Calculated properties

Formula  Space group  Case  Functional  Remark  Result  experiment
AlB2P3  Cmcm  external pressure of 4 GPa  optB86b-vdW  -  calculated Eg 0.00 eV  -
B2 WMo  Pm-3m  atoms initially in the CsCl-type arrangement  revPBE  -  volume per atom 16.2 Å³ per atom  -
InGaO3  R32  -  LDA  doubtful: it includes the strain energy of another functional's geometry  formation energy -1.93 eV atom⁻¹  -
InPtZn  Imma  +2.4% uniaxial strain along [001]  PBEsol  -  DOS within ~0.2 eV of EF 0.322 states/eV per atom; E_strain 2.304 meV per atom; uniaxial stress σ (positive in tension) 1.851 GPa  -
NiPdGe  P-62m  -  SevenNet-l3i5 (machine-learned potential)  -  lowest zone-center optical phonon frequency (negative if imaginary) 73.88 1/cm  -
Hf2VS6  C2/m  (010)-plane biaxial strain: +2.4%  PBE+D3(BJ)  -  longest V bond length in the first coordination shell 2.419 Å; (010) out-of-plane strain -0.546 %  -
Zn3SSeTe  P3m1  (0001)-plane biaxial strain: -1.5%  PET-OMat-S (machine-learned potential)  -  volume per atom 23.9 Å³ per atom  -
willemite-II Si3N4  -  biaxially strained by -1.5% in the (111) plane, cell otherwise fixed  PBE  -  lowest zone-center optical phonon frequency (negative if imaginary) 273.9 1/cm; mean high-frequency relative permittivity 4.640; long-wavelength refractive index n∞ averaged over polarisation directions 2.154; signed birefringence (nε − nω) 0.014  unstrained Si3N4 (P63/m): electronic permittivity 4; unstrained Si3N4 (amorphous): refractive index 2.02 (at 633 nm)
LaYCuO4  Aem2  -  MACE-MPA-0 (machine-learned potential)  -  volume per atom 13.3 Å³ per atom  -
MnZnPI  Cm  (010)-plane biaxial strain: +2.25%  BLYP  -  calculated Eg 0.00 eV  -
MnSnN2  P3m1  -1.5% biaxial strain in the (0001) plane  rev-vdW-DF2  -  net magnetization 0.54 μB/atom  -
HfZrO4  R-3m  -  r²SCAN  -  formation energy -3.80 eV atom⁻¹  -
Nb2AlC MAX phase  -  -  PET-MAD-S 1.6 (machine-learned potential)  -  volume per atom 14.5 Å³ per atom  -
Sn5GeC4  Imm2  -  r²SCAN  doubtful: it includes the strain energy of another functional's geometry  formation energy 0.76 eV atom⁻¹  -
famatinite-type Cu3AsSe4  -  -1.5% axial strain in the [100] direction  r²SCAN  -  lattice parameter c 11.12 Å; ρ_calc 5.655 g/cm^3; average nearest-neighbor distance 2.391 Å; shortest As–neighbor distance in the first coordination shell 2.452 Å; longest As bond length in the first coordination shell 2.452 Å; average lateral strain 0.585 %  unstrained Cu3AsSe4 (I-42m): a = 5.57, c = 10.957 Å (298 K), density 5.61 g/cm³
SrCdSn2  Amm2  in the CaCdSn2 lattice  PBE  -  calculated Eg 0.00 eV  -